Simulation summary

compound; symmetry; case; functional; remark; calculated band gap E_g [eV]; measured
Zn₂TiSnO₆; R3; +1.5% uniaxial deformation along [0001], cell otherwise fixed; PBEsol; -; 2.59; -
BaTaO₃; Pm3̄m; constrained to the BaCeO₃ lattice; r2SCAN; -; 0.00; -
Ge₃HfO₈; C2/m; -; HSE06@PBE; -; 3.84; -
PbSnNb₂O₆; P4/mmm; -; PW91; -; 0.00; -
WMo₃S₇Te; P3m1; -2% isotropic strain within the (0001) plane; GFN1-xTB (tight binding); -; 0.74; -
perovskite-type RbNbO3; Amm2; -; GW (G0W0 from PBE); -; 3.51; -
W₄NS; I4̄m2; constrained to the W₄CS lattice; AM05; -; 0.00; -
ordered NbAs₀.₂₅P₀.₇₅; P1; -; HSEsol; -; 0.00; -
L12 PdCu₃; Pm3̄m; +2% isotropic strain within the (111) plane; WC; -; 0.00; unstrained PdCu3 (Fm-3m): band gap 0 eV (a metal, no gap)
ordered Ge₀.₂₅Si₀.₇₅O₂; C2/m; +2.25% (010) biaxial strain, out-of-plane dimension fixed; GW (G0W0 from PBE); -; 5.62; -
GaAl₄As₃Sb₂; R3m; -; PBEsol; doubtful: the gap is so narrow that the bands may be crossed or inverted; 0.02; -
CaFe₂P₂; I4/mmm; -; revPBE; -; 0.00; -
cristobalite-type BPO4; I-4; -2% biaxial strain in the (001) plane; HSE06@PBE; -; 9.33; -
SnO₂ (stannic oxide); P3₂21; -; WC; -; 1.72; SnO2 (tetragonal): band gap 3.6 eV (bulk value)
Sc2SeTe2; R-3m; -; r²SCAN+rVV10; doubtful: so small a gap may close between the k-points; 0.06; -
K2In2IClBr2; P4mm; on the lattice of Tl2In2IClBr2; r2SCAN; -; 2.74; -
MgZn₅S₆; Cm; uniaxially strained by +2% along [001]; PBE; -; 2.14; -
Nb₄C₃Si MAX phase; -; -; PBEsol; -; 0.00; -
InAl₂PAs₂; I4̄m2; under an applied pressure of 1 GPa; GW (G0W0 from PBEsol); -; 1.87; -
h-boron nitride; -; uniaxially strained by +1% along [11̄00]; LDA; -; 3.34; unstrained BN (hexagonal, P63/mmc): band gap 6.4 eV (approximate)
Mg2HfPbO6; Amm2; -; GW (G0W0 from PBE); -; 1.90; -
ScTaO₄ (scandium tantalate); Pnc2; -; PBEsol+U; -; 3.57; -
defect chalcopyrite CdGa2Se4; I-4; -; PBEsol+D3; -; 1.25; band gap 2.43 eV (defect chalcopyrite, 298 K)
ordered Hf₀.₇₅Zr₀.₂₅O₂; I4̄2m; -; PBEsol; -; 4.33; -
KScSn₂O₆; Amm2; under an applied pressure of 16 GPa; r2SCAN; -; 3.24; -
CaSrSn₂O₆; Amm2; -; PBE; -; 1.37; -
Si₇C; Amm2; -2.4% isotropic strain within the (001) plane; PBE; -; 0.00; -
ZrFe₄Al₈; I4/mmm; NM calculation; LDA; -; 0.00; -
MgZn₆O₇; R3m; +3% (0001) biaxial strain, out-of-plane dimension fixed; PBEsol+D3(BJ); -; 0.91; -
ordered MoS₀.₅Se₁.₅; P3m1; -; PBE+D3(BJ); -; 0.67; -
ordered Ta₀.₅Nb₀.₅N; Imm2; -1.5% isotropic strain within the (001) plane; PBEsol; -; 0.28; -
ordered W₀.₅Mo₀.₅S₂; P6̄m2; +3% (0001) biaxial strain, out-of-plane dimension fixed; PBE0; -; 1.54; unstrained W0.5Mo0.5S2 (alloy, P63/mmc): band gap 1.4 eV (photoluminescence at ambient conditions)